DFT results

Bi2S3 [R-3m] by r²SCAN+rVV10 → mean atomic volume 26.2 Å³ per atom; vs experimental value: Bi2S3 (Pnma): volume = 25.11 Å³/atom (diffraction)
FeBiP [P2_1/c] by PBE → mean atomic volume 18.2 Å³ per atom